wurtzite HgSe in P63mc | PBE | volume: 31 Å³ per atom; vs experiment: HgSe (F-43m): volume 27.98 Å³/atom (diffraction)
AuPt in P-6m2, hexagonal | LDA | volume: 16 Å³ per atom
SnZnTe2 in P4/mmm, tetragonal | PBEsol | volume: 27 Å³ per atom
Ag in Fm-3m | revPBE | volume: 19 Å³ per atom; vs experiment: volume 16.87 Å³/atom (diffraction)
Al5In2PAs6 in Cm, monoclinic | PBE | volume: 25 Å³ per atom
Heusler InCu2Sc | PET-OMat-S (machine-learned potential) | volume: 16 Å³ per atom; vs experiment: volume 16.09 Å³/atom (diffraction)
BaGe2 in Fddd, orthorhombic | PBEsol | volume: 27 Å³ per atom; vs experiment: BaGe2 (I41/amd): volume 27.93 Å³/atom (diffraction)
ZrTiN2 in P-6m2 | PBE | volume: 11 Å³ per atom
Zr3N2 in R-3c, rhombohedral | PBE | volume: 15 Å³ per atom
CdI2-type FeBr2 in P-3m1 | r²SCAN+rVV10 | volume: 25 Å³ per atom; vs experiment: volume 25.63 Å³/atom (293 K, diffraction)
Al3Ga2As2Sb3 in Cm, monoclinic | PET-OMAD-S (machine-learned potential) | volume: 26 Å³ per atom
Si3Ge3N8 in Pm, monoclinic | revPBE+D3(BJ) | volume: 11 Å³ per atom
ScInGaAlO6 in Cm | r²SCAN+D3(BJ)-ATM | volume: 11 Å³ per atom
Cd2SSe in P3m1, trigonal | PET-MAD-S 1.6 (machine-learned potential) | volume: 27 Å³ per atom
Ti2EuSrO6 in Fm-3m, cubic | SevenNet-l3i5 (machine-learned potential) | volume: 12 Å³ per atom
Sn3SeTe2 in P-3m1, trigonal | PBE | volume: 31 Å³ per atom
Ba2TiNbS6 in P-3m1 | MACE-MPA-0 (machine-learned potential) | volume: 24 Å³ per atom
YIn3O6 in Pc | PBEsol | volume: 13 Å³ per atom
FeScLa2O6 in P-6m2, hexagonal | PET-OMat-S (machine-learned potential) (remark: not the ground state) | volume: 15 Å³ per atom
Zn3MgO4 in Imm2, orthorhombic | rigid-ion Morse (force field) | volume: 11 Å³ per atom
Zn2SeS in P-4m2 | LDA | volume: 20 Å³ per atom
B2 PdCu in Pm-3m, cubic | PET-OMat-S (machine-learned potential) | volume: 14 Å³ per atom; vs experiment: volume 13.34 Å³/atom (diffraction)
Zn6Se2STe3 in P31m | PET-MAD-S 1.6 (machine-learned potential) | volume: 25 Å³ per atom
15R-ZnS in R3m | PBEsol | volume: 19 Å³ per atom; vs experiment: volume 19.85 Å³/atom (15-layer polytype, diffraction)